First-principles data

At the PET-MAD-S 1.6 (machine-learned potential) level, Mo2N3Nb [P-3m1, trigonal] shows a mean atomic volume of 10.3 Å3/atom.
At the PBE level, ordered Hf0.5Zr0.5O2 [P4/mmm, tetragonal] shows a mean atomic volume of 11.0 Å3/atom.
At the PBE level, AgAu2CuSn2 [Immm, orthorhombic] (biaxial ε∥ = -2%, (010) plane) shows a mean atomic volume of 19.6 Å3/atom.
According to PET-OMAD-S (machine-learned potential), BaO6PbZr2 [Amm2, orthorhombic] (at 9 GPa) has a mean atomic volume of 13.7 Å3/atom.
According to PBE, Cu4Ni2Pt [R3m, rhombohedral] (uniaxial [0001] strain of +1%) has a mean atomic volume of 12.4 Å3/atom.
According to LDA, ordered SnS0.6Se1.4 [P3m1, trigonal] (biaxial ε∥ = -3%, (0001) plane) has a mean atomic volume of 23.1 Å3/atom.
At the PBE level, Mn2GaAl2Ge [P4mm] (-1.6% biaxial strain in the (001) plane) shows a mean atomic volume of 14.7 Å3/atom.
According to LDA+U, PbTi2SnO6 [P4/mmm] (at 3 GPa) has a mean atomic volume of 11.7 Å3/atom.
According to PBEsol, CsLaS6Ti2 [P-6m2, hexagonal] (at 3 GPa) has a mean atomic volume of 20.2 Å3/atom.
According to r2SCAN+rVV10, silver metasilicate [Cmcm, orthorhombic] (remark: doubtful: it relaxed to a cell whose proportions differ from the given one's by over 8%) has a mean atomic volume of 14.0 Å3/atom. In experiments on Ag2SiO3 (P212121), the volume is 13.35 Å³/atom (diffraction).
According to PET-OMat-S (machine-learned potential), ordered Mg0.5Cd0.5S [P4/mmm, tetragonal] has a mean atomic volume of 19.5 Å3/atom.
At the MACE-MPA-0 (machine-learned potential) level, Al2CuNi3 [P-6m2, hexagonal] shows a mean atomic volume of 11.9 Å3/atom.
According to PBEsol, Pb2SSe [R-3m] has a mean atomic volume of 27.0 Å3/atom.
At the PET-OMAD-S (machine-learned potential) level, rock-salt lead selenide [Fm-3m, cubic] (uniaxial [111] strain of -1%) shows a mean atomic volume of 28.4 Å3/atom. Measurements on unstrained PbSe (Fm-3m) find a volume of 28.71 Å³/atom (diffraction).
At the PBEsol+D3(BJ) level, BiCaFS2 [P4/nmm, tetragonal] shows a mean atomic volume of 20.6 Å3/atom.
At the PET-OMat-S (machine-learned potential) level, ordered Ga0.5Al0.5As [P3m1, trigonal] shows a mean atomic volume of 23.7 Å3/atom.
According to WC, AuAg [Pm-3m] has a mean atomic volume of 17.2 Å3/atom.
At the LAK level, BiPb [P4/mmm, tetragonal] shows a mean atomic volume of 35.1 Å3/atom.
According to LDA, ReS2Se2Ta [P3m1, trigonal] has a mean atomic volume of 18.5 Å3/atom.
At the PBE+D3(BJ) level, ordered W0.5Mo0.5S0.75Te1.25 [Pm, monoclinic] (uniaxial [100] strain of -1.5%) shows a mean atomic volume of 21.7 Å3/atom.
At the PBE level, AuPbO2 [P63/mmc] shows a mean atomic volume of 19.0 Å3/atom.
At the optB88-vdW level, beta-Bi2Pd (uniaxial [110] strain of -2.4%) shows a mean atomic volume of 25.2 Å3/atom. Experimentally, unstrained Bi2Pd (I4/mmm) has a volume of 24.46 Å³/atom (diffraction).
According to r²SCAN, AlNaO6Si2 jadeite (biaxial ε∥ = +0.75%, (001) plane) has a mean atomic volume of 10.2 Å3/atom. As measured, unstrained AlNaO6Si2 (C2/c) has a volume of 10.02 Å³/atom (64 K, diffraction).
According to LDA, BrHgI [P-4m2, tetragonal] has a mean atomic volume of 34.0 Å3/atom.
According to PBE, tetragonal tungsten disilicide [I4/mmm, tetragonal] has a mean atomic volume of 13.6 Å3/atom. When WSi2 (I4/mmm) is measured, the volume is 13.48 Å³/atom (diffraction).
At the PET-MAD-S 1.6 (machine-learned potential) level, silver aluminum sulfide [P3m1, trigonal] shows a mean atomic volume of 18.4 Å3/atom. When it is measured, the volume is 18.14 Å³/atom (diffraction).
At the SevenNet-0 (machine-learned potential) level, Fe2O6SrZr [P4/mmm, tetragonal] (at 9 GPa) shows a mean atomic volume of 11.1 Å3/atom.
According to rSCAN, CHfNW [P3m1, trigonal] has a mean atomic volume of 11.1 Å3/atom.
According to PBE, BiPPbZn2 [P4mm, tetragonal] has a mean atomic volume of 26.6 Å3/atom.
According to vdW-DF2, In [Cmme] (at 1 GPa) has a mean atomic volume of 32.3 Å3/atom. As measured, In (I4/mmm) at ambient pressure has a volume of 26.14 Å³/atom (diffraction).
At the PBE level, ordered Zr0.25Hf0.75O2 [C2/m, monoclinic] shows a mean atomic volume of 14.4 Å3/atom.
According to r2SCAN+D3(BJ)-ATM, Sr2TiSnO6 [Pmm2] has a mean atomic volume of 12.6 Å3/atom.